First-principles data

According to optB88-vdW, LuBr2Cl (P1) has a volume of 31.5 Å³ per atom.

According to r2SCAN+D3(BJ), Pt2S3Te (P3m1) (+1.5% biaxial strain in the (0001) plane) has a volume of 19.9 Å³ per atom.

At the GGA-PBEsol level, HfRh4Zn2Ga (P4/mmm) shows a volume of 14.0 Å³ per atom.

At the r²SCAN level, CuAu-ordered CuInS2 (P-4m2) shows a volume of 21.2 Å³ per atom. Experiment gives CuInS2 (I-42d) a volume of 21.20 Å³/atom (diffraction).

According to r2SCAN+D3(BJ), triclinic AgCl12Ta2 (P-1, no. 2) has a volume of 25.3 Å³ per atom.

At the r²SCAN level, orthorhombic Br3CsPb (Cmcm, no. 63) (+1.2% biaxial strain in the (010) plane) shows a volume of 39.0 Å³ per atom. In the lab, unstrained Br3CsPb (Pnma) shows a volume of 39.83 Å³/atom (diffraction).

According to rVV10, monoclinic HfS2Se2Ti (C2/m, no. 12) has a volume of 22.7 Å³ per atom.

According to r²SCAN, hcp Au (started as hcp) has a volume of 17.6 Å³ per atom. In experiments on it, the volume is 17.77 Å³/atom (diffraction).